Computed values

1. cubic Ca2Y6SbSe7 (No. 225): DFT (PBEsol) volume 24 Å³ per atom
2. monoclinic Al6O3(PO4)4 (No. 5): r2SCAN meta-GGA volume 13 Å³ per atom
3. trigonal CoNi3Be5 (No. 162): r2SCAN meta-GGA volume 9 Å³ per atom
4. monoclinic Cu2Ta4O11 (No. 15): r2SCAN+U volume 12 Å³ per atom
5. MgAs2Br2 (R-3m): HSE06+D3 volume 25 Å³ per atom
6. rhombohedral Li2PdAg2 (No. 166): r2SCAN meta-GGA volume 15 Å³ per atom
7. rhombohedral LiMo4N5 (No. 160): r2SCAN meta-GGA volume 10 Å³ per atom
8. orthorhombic YPtCu (No. 62): MS2 volume 18 Å³ per atom
9. hexagonal Pt3Bi2Sb (No. 194): r2SCAN+rVV10 volume 22 Å³ per atom
10. LiSi6C6 (P3m1): r2SCAN meta-GGA volume 11 Å³ per atom
11. Cu5V2O8 (P21/c): r2SCAN+U volume 13 Å³ per atom
12. orthorhombic AgInTe2 (No. 33): r2SCAN+rVV10 volume 33 Å³ per atom; vs measured: AgInTe2 (I-42d): volume 33.02 Å³/atom (diffraction)
13. orthorhombic La2Cu2O5 (No. 55): r2SCAN+U volume 13 Å³ per atom
14. monoclinic Pb2CdMn2Se3Br4 (No. 12): HSEsol volume 26 Å³ per atom
15. rhombohedral PaNb3O6 (No. 148): r2SCAN meta-GGA volume 15 Å³ per atom
16. rhombohedral NiB12 (No. 166): r2SCAN meta-GGA volume 7 Å³ per atom
17. orthorhombic TiTaB2 (No. 26): r2SCAN meta-GGA volume 11 Å³ per atom
18. orthorhombic K2Pt2Ge (No. 71): r2SCAN meta-GGA volume 24 Å³ per atom
19. orthorhombic PtIr2TeSe5 (No. 62): r2SCAN meta-GGA volume 22 Å³ per atom
20. cubic Os2ZrSn (No. 225): r2SCAN meta-GGA volume 17 Å³ per atom
21. rhombohedral Li2PbSnBi4Sb2 (No. 160): r2SCAN+rVV10 volume 30 Å³ per atom
22. Ca2BeSiF2 (P63/mmc): r2SCAN meta-GGA volume 16 Å³ per atom
23. orthorhombic Ca2SnO4 (No. 55): HSE06 hybrid DFT volume 13 Å³ per atom; vs measured: volume 13.02 Å³/atom (diffraction)
24. orthorhombic BaMgHgSb2 (No. 62): HSE06+D3 volume 30 Å³ per atom
25. TlSe-type TlInS2: r2SCAN meta-GGA volume 26 Å³ per atom; vs measured: TlInS2 (P63/mmc): volume 23.63 Å³/atom (diffraction)
26. tetragonal Ta7W2ReSb2 (No. 115): r2SCAN+rVV10 volume 17 Å³ per atom
27. cubic MnCo7 (No. 229): r2SCAN meta-GGA volume 11 Å³ per atom
28. monoclinic Bi2Mo3Te3 (No. 12): r2SCAN+rVV10 volume 29 Å³ per atom
29. cubic NbV3Co4Si4 (No. 215): r2SCAN meta-GGA volume 13 Å³ per atom
30. Sc3RhO6 (R-3): r2SCAN meta-GGA volume 12 Å³ per atom
31. tetragonal CdBe4Te5 (No. 119): r2SCAN+rVV10 volume 25 Å³ per atom
32. orthorhombic Na2Pt2Ge (No. 71): r2SCAN meta-GGA volume 20 Å³ per atom